1. Zr(CO3)2 (Fdd2): r²SCAN+rVV10 atomic volume 11.5 Å³ per atom
2. ZrW2N4 (C2/m): r²SCAN+rVV10 atomic volume 11.7 Å³ per atom
3. Ru2SiO6 (P21): r2SCAN meta-GGA atomic volume 11.1 Å³ per atom
4. Te2Se (P63mc): r²SCAN+rVV10 atomic volume 30.5 Å³ per atom
5. La2AlSe5 (Cm): r²SCAN+rVV10 atomic volume 27.1 Å³ per atom
6. Sb (R-3m): r²SCAN+D4 atomic volume 33.1 Å³ per atom; vs observed: Sb (Pm-3m): volume 31.55 Å³/atom (diffraction)
7. WCu3As4 (Cmc21): r²SCAN+rVV10 atomic volume 15.6 Å³ per atom
8. Mg10NbV5O16 (Cm): r²SCAN+U atomic volume 9.7 Å³ per atom
9. Rh4O3 (P321): r2SCAN meta-GGA atomic volume 11.8 Å³ per atom
10. MgSc2S4 (Cmmm): r2SCAN meta-GGA atomic volume 19.9 Å³ per atom; vs observed: MgSc2S4 (Fd-3m): volume 21.43 Å³/atom (diffraction)
11. InZrSbO6 (P21): r²SCAN+rVV10 atomic volume 12.0 Å³ per atom
12. Cu5Si2S (P-1): r2SCAN meta-GGA atomic volume 14.4 Å³ per atom
13. Pd2InF7 (P2/m): r2SCAN meta-GGA atomic volume 15.3 Å³ per atom
14. RhNb2O7 (Pnma): r²SCAN+rVV10 atomic volume 11.5 Å³ per atom
15. CrFe3Ru4 (Pmm2), no spin: r2SCAN meta-GGA atomic volume 11.9 Å³ per atom
16. Pb3ZrO5 (P21/m): r²SCAN+rVV10 atomic volume 17.5 Å³ per atom